[DFT (r2SCAN)] Hf5Mn4Co (P4/mmm), on the lattice of Hf5Ru4Co: net spin moment = 0.9 μB/atom
[DFT-PBEsol] Rb₃ErV₂O₈ (P3̄m1, No. 164), -1.2% biaxial strain in the (11-20) plane (remark: not the ground state): net spin moment = 0.2 μB/atom
[DFT-PBEsol] FeAg2CuO4 (P2/m), +6.75% shear strain between [010] and [001]: net spin moment = 0.1 μB/atom
[TASK] VPtS₄ (Cm, No. 8), spins parallel: net spin moment = 0.2 μB/atom
[rMS-RPBEl] Ti2CrMo (P4/mmm): net spin moment = 0.7 μB/atom
[DFT-PBEsol] WRu (Pm-3m): net spin moment = 0.3 μB/atom
[DFT-PBEsol] FePdAs (P4/nmm), on the lattice of FePdP: net spin moment = 0.3 μB/atom
[DFT (LDA)] uranium dialuminide (Fd3̄m, No. 227): net spin moment = 0.5 μB/atom
[DFT (LDA)] Co5Ir (P4/mmm): net spin moment = 1.2 μB/atom
[rev-vdW-DF2] UNi₅Si₃ (P4/mmm, No. 123): net spin moment = 0.0 μB/atom
[optB86b-vdW] MnBeZn₂S₄ (I4̄2m, No. 121): net spin moment = 0.6 μB/atom
[HLE17] Ir7Co (Fm-3m): net spin moment = 0.4 μB/atom
[DFT (r2SCAN)] RaCr₂Bi₂ (I4/mmm, No. 139), at 1 GPa: net spin moment = 0.0 μB/atom
[BLYP] L21 TaCo₂Al (remark: doubtful: the smearing may have much effect on the result): net spin moment = 0.5 μB/atom; vs experimental value: saturation moment per atom 0.375 μB
[DFT-PBEsol] CrRh2Se4 (C2/m), spins up-up-down: net spin moment = 0.1 μB/atom
[DFT (r2SCAN)] SmCoSi (P4/nmm, No. 129), at 3 GPa: net spin moment = 2.1 μB/atom
[MS-PBEl] GdTiO3 (P63/mmc): net spin moment = 1.4 μB/atom; vs experimental value: GdTiO3 (Pnma): saturation moment per atom 1.16 μB (at high field, magnetization)
[PBEsol+SOC] Rh₄NiCu (P3m1, No. 156): net spin moment = 0.3 μB/atom
[HSEsol] Cs₂LiVI₆ (P3̄m1, No. 164): net spin moment = 0.2 μB/atom
[rev-vdW-DF2] V₂Pt₃S₄Se₆ (P3m1, No. 156), +1.5% biaxial strain in the (0001) plane: net spin moment = 0.2 μB/atom
[PBEsol+SOC] IrMn₂Al₃ (P4/mmm, No. 123): net spin moment = 0.6 μB/atom
[DFT (r2SCAN)] Mn8N (Fm-3m) (remark: doubtful): net spin moment = 1.2 μB/atom
[DFT (LDA)] Rh₃Pt₂Ni (P3m1, No. 156) (remark: not the ground state): net spin moment = 0.3 μB/atom
[TM] Ba₂VO₃H (Immm, No. 71), at 12 GPa: net spin moment = 0.0 μB/atom
[DFT-PBEsol] Mn5Ga2Ge (I-4m2), +1% biaxial strain in the (001) plane (remark: not the ground state): net spin moment = 0.0 μB/atom
[DFT-PBEsol] Co₃Ag₂Cu₂ (Cm, No. 8), at 10 GPa: net spin moment = 0.7 μB/atom
[hybrid DFT (HSE06)] URhAl (P-62m): net spin moment = 0.8 μB/atom; vs experimental value: saturation moment per atom 0.35 μB (single crystal, 2 K, SQUID magnetometry)
[DFT-PBEsol] manganese(II) sulfide (P4₂/mnm, No. 136) (remark: not the ground state): net spin moment = 2.4 μB/atom
[mBJ] nickel(II) orthosilicate (Fd3̄m, No. 227), at 10 GPa: net spin moment = 0.6 μB/atom
[LAK] Ir₂CoNiAl₄ (P4mm, No. 99): net spin moment = 0.1 μB/atom
[OFR2] Pd₅Mn₂Sb (I4/mmm, No. 139) (remark: not the ground state): net spin moment = 1.1 μB/atom
[rVV10] neptunium monophosphide (Pm3̄m, No. 221): net spin moment = 2.0 μB/atom